First-principles data

| crystal | symmetry | system | functional | remark | result | lab value |
|---|---|---|---|---|---|---|
| Ti3Ta2Ru4Cu | P4mm | +1.6% biaxial strain in the (001) plane | DFT-PBEsol | - | lattice constant a 3.104 Å; lattice constant c 15.38 Å; density 10.91 g/cm³; mean distance to the nearest neighbour 2.659 Å; shortest distance from Ru to its first shell of neighbours 2.635 Å; longest distance from Ru to its first shell of neighbours 3.341 Å | - |
| chalcopyrite silver indium selenide | I4̄2d | +1% biaxial strain in the (001) plane | PET-OMat-S (machine-learned potential) | - | volume 29.1 Å³ per atom | unstrained AgInSe2 (I-42d): volume = 27.00 Å³/atom (diffraction) |
| HfTaTi₂Si₄ | Pmmm | - | optB88-vdW | - | density of states within about 0.2 eV of the Fermi level 0.542 states/eV per atom | - |
| barium hexafluoroplatinate (BaPtF₆) | R3̄ | - | DFT-PBE | doubtful | hole mass (harmonic mean over directions) 4.279 m_e | - |
| Hf₂ZrTiO₈ | C222 | +1.5% biaxial strain in the (001) plane | PET-OMat-S+D3(BJ) (machine-learned potential) | - | volume 13.6 Å³ per atom | - |
| AgIn | P6̄m2 | +3% biaxial strain in the (0001) plane | r2SCAN+rVV10 | - | volume 20.9 Å³ per atom | - |
| GaAlAsSb | R3m | -0.8% biaxial strain in the (0001) plane | DFT-PBE | - | strain normal to the (0001) plane 0.393 % | - |
| MgFeO2 | P4/mmm | - | PET-OMat-S (machine-learned potential) | - | elastic constant C11 287.4 GPa; elastic constant C12 180.0 GPa; elastic constant C13 -2.58 GPa; elastic constant C33 206.8 GPa; elastic constant C44 -15.35 GPa | - |